Formula; Symmetry; Case; lab value; Functional; Remark; Result
aluminum nitride AlN; F-43m, #216; (1 1 0) slab, 4.6 Å thick; AlN (F-43m): smallest direct gap 5.93 eV (film, spectroscopic ellipsometry); HSE06@PBE; -; theoretical smallest direct gap 3.465 eV
BaSrZrTiO6; Pmm2; -; -; DFT (PBEsol); -; "density 5.679 g/cm³; mean distance to the nearest neighbour 2.109 Å; lattice constant a 5.694 Å; lattice constant b 5.702 Å; lattice constant c 4.143 Å; mean distance from Ba to its 12 nearest neighbours 2.889 Å"
CaIn2 intermetallic; P63/mmc, #194; -2.4% biaxial strain in the (0001) plane; -; WC; -; density of states within about 0.4 eV of the Fermi level 0.174 states/eV per atom
Ti2CSi; Pmm2, #25; neutral Ti vacancy (12-fold site), +0.8% biaxial strain in the (001) plane of the ordered structure, 32-atom supercell, referenced to the pure elements; -; DFT (PBE); doubtful: it includes the strain energy of another functional's geometry; formation energy 2.25 eV
nickel selenide NiSe2; Pa-3, #205; B-on-Se substitution, 1-in-16 replacement; -; DFT (PBEsol); -; "lattice constant a 5.777 Å; mean distance from the doped site to its 4 nearest neighbours 2.167 Å; change in volume per atom -2.785 %"
WMoSe2Te2; P3m1; Bi substituting for Te (site 3 of 4), 1 in 12; -; DFT (PBE); doubtful: it includes the strain energy of another functional's geometry; substitution energy 1.58 eV
Zr2Ni intermetallic; I4/mcm, #140; neutral Ni vacancy, 24 atoms per supercell; -; DFT (PBE); -; density of states within about 0.4 eV of the Fermi level 1.070 states/eV per atom
Cr2VAs2I2; C2/m, #12; (0 0 1) slab, 6.1 Å thick; -; DFT (PBEsol); -; "mean distance to the nearest neighbour 2.567 Å; distance between the film's outermost nuclei 3.748 Å; shortest distance between two atoms 2.451 Å"
CrMoCN; P-6m2, #187; neutral N interstitial, 32-atom supercell, referenced to the pure elements; -; DFT (r2SCAN); -; formation energy 3.52 eV
Sn2Pb2Se3S; I4/mmm, #139; -; -; DFT (PBEsol); -; volume 26.8 Å³/atom
MgSnSSe; R3m, #160; (11-20) slab, 5.9 Å thick; -; vdW-DF2; -; ionization energy 4.99 eV
zinc cadmium tin oxide ZnCdSn2O6; R3, #146; -; -; HSE06@PBE; -; theoretical band gap 2.64 eV
MgSiO3; C2/m; -; MgSiO3 (Pbca): volume 10.41 Å³/atom (diffraction); DFT (PBEsol); -; volume 10.0 Å³/atom
BiSb3Te6; Cm, #8; 2D form, 2-layer; -; PBE+D3(BJ); -; ionization energy 4.72 eV
scheelite-type NaO4I; I41/a; (001) surface, 8.5 Å film; -; DFT (LDA); -; theoretical band gap 2.08 eV
In2AsSb; P3m1; (11-20) surface, 6.8 Å film; InAs0.50Sb0.50 (alloy, zinc blende, F-43m): band gap 0.11 eV (film, 5 K, magneto-infrared transmission); DFT (PBE); -; theoretical band gap 0.78 eV